{"compound": "MgAl4Te7", "space_group": "C2", "method": "HSEsol", "remark": "without LO-TO splitting", "top zone-centre optical mode [cm^-1]": 347}
{"compound": "Nb3C2N", "space_group": "P63/mmc", "system": "(10-12) surface", "method": "r²SCAN", "surface formation energy [J/m2]": 2.16}
{"compound": "Ti3W2O12", "space_group": "Pbcn, orthorhombic", "method": "HSE", "calculated smallest valence-to-conduction band separation at the same k-point [eV]": 3.85}
{"compound": "MgSnO2F2", "space_group": "Pca21", "method": "r²SCAN", "volume per atom [Å³/atom]": 11.6}
{"compound": "LiHfZrIr2CuSn2", "space_group": "R3m, rhombohedral", "method": "r2SCAN+rVV10", "formation energy per atom [eV atom⁻¹]": -0.68}
{"compound": "FeCoNiCu", "space_group": "Pmmm, orthorhombic", "method": "phonons alone in PBEsol, with the spins held in order, at 300 K", "resistivity due to electron-phonon scattering at 300 K [uOhm cm]": 2.95, "electron mean free path due to electron-phonon scattering at 300 K [nm]": 48.3}
{"compound": "Ba2AgP", "space_group": "Fm-3m, cubic", "method": "r2SCAN+rVV10", "volume per atom [Å³/atom]": 30.4}
{"compound": "As2S3", "space_group": "R3c, rhombohedral", "experiment": "As2S3 (P21/c): volume = 23.38 Å³/atom (diffraction)", "method": "r2SCAN+rVV10", "volume per atom [Å³/atom]": 25.8}